First-principles data

α-cobalt metal in P63/mmc, shear strain of +1.5% between the [1-100] and [0001] directions; hybrid DFT (HSE06) (remark: doubtful: it relaxed to a cell whose proportions differ from the given one's by over 8%); calculated band gap 0.0 eV; vs observed: unstrained Co (P63/mmc): band gap 0 eV (a metal, no gap)
CdZn4O2Te3 in R3m; r²SCAN+D3(BJ); DOS near EF (about ±0.2 eV) 0.099 states/eV per atom
carbon oxysulfide in R3m; HSE06+D3; min. optical phonon freq. at Γ (imag. as negative) 88.78 cm-1
BaAu2SnTe4 in I222; DFT (r2SCAN); min. optical phonon freq. at Γ (imag. as negative) 22.46 cm-1
Y3CuSnS7 in P63; r²SCANh; calculated minimum vertical band gap 2.565 eV
LiYTe2 in P-3m1; WC+SOC; calculated minimum vertical band gap 1.477 eV
Hf3S3SeTe2 in P31m, shear strain of +2.25% between the [11-20] and [0001] directions; r²SCAN+D3(BJ); mean nearest-neighbor separation 2.629 angstrom; shortest Te nearest-neighbour distance 2.878 angstrom; longest Te–X distance (X = first-shell neighbor) 2.883 angstrom
Sb2SnSe5 in P1, -2.4% biaxial strain in the (001) plane, other dimensions held; SevenNet-l3i5+D3(BJ) (machine-learned potential); strain energy 4.187 meV per atom; average in-plane stress (tensile positive) -0.949 GPa
SnGe3S2Se2 in R3m, -1% biaxial strain in the (0001) plane; DFT (PBEsol) (remark: without LO-TO splitting); highest phonon wavenumber at q = 0 (without LO–TO splitting) 253 cm-1
CaIn2S3O in Cm; DFT (PBEsol); Debye characteristic temperature from elastic data 323.1 K
LuGa3SiGe3O14 in C2/m; DFT (PBEsol); transverse acoustic velocity vT in polycrystalline form 2.744 km s⁻¹; Debye characteristic temperature from elastic data 431.6 K
NiAsS4 in C2/m; r²SCAN+rVV10; DOS near EF (about ±0.2 eV) 0.553 states/eV per atom
ordered Mg0.4Zn0.6S in Imm2; DFT (PBEsol); min. optical phonon freq. at Γ (imag. as negative) 64.77 cm-1; mean phonon thermal conductivity κph at a temperature of 300 K 13.29 W m⁻¹ K⁻¹; direction-averaged lattice contribution to the thermal conductivity at room temperature with every element isotopically pure 13.78 W m⁻¹ K⁻¹
tribarium diphosphide in P-3m1; DD-RSH-CAM; calculated band gap 1.0 eV
YInSe2 in Amm2; DFT (PBEsol); compression modulus 66 GPa
rock-salt lead(II) telluride, +1.5% uniaxial strain parallel to [110]; DFT (PBEsol) (remark: without LO-TO splitting); highest phonon wavenumber at q = 0 (without LO–TO splitting) 45 cm-1; vs observed: unstrained PbTe (rock salt, Fm-3m): highest zone-centre phonon 18 cm⁻¹ (5 K, optical spectroscopy)
YAg2Zn2 in I4/mmm, (110) in-plane biaxial strain of +1.2%; hybrid DFT (HSE06); min. optical phonon freq. at Γ (imag. as negative) 85.03 cm-1
W2RhCuAl8 in P312; DFT (PBEsol) (remark: without LO-TO splitting); highest phonon wavenumber at q = 0 (without LO–TO splitting) 381 cm-1
BaCu2P4 in Fddd, cell parameters taken from BaAu2P4; hybrid DFT (HSE06); calculated minimum vertical band gap 0.885 eV
LiCuSi4P6 in Cm; DFT (PBEsol); transverse acoustic velocity vT in polycrystalline form 3.973 km s⁻¹; Debye characteristic temperature from elastic data 501.7 K
LiSc2TaO6 in R3, (0001) in-plane biaxial strain of +2.25%; DD-RSH-CAM+SOC; calculated band gap 7.4 eV
SbInO3 in Pna21; DFT (PBEsol); mean atomic volume 14 Å³ per atom
ordered In0.5Al0.5P in R3m, (11-20) in-plane biaxial strain of +1%; GFN1-xTB (tight binding); mean atomic volume 24 Å³ per atom
Ni3AuIn4 in Im-3m; PBEsol+SOC; DOS near EF (about ±0.2 eV) 0.392 states/eV per atom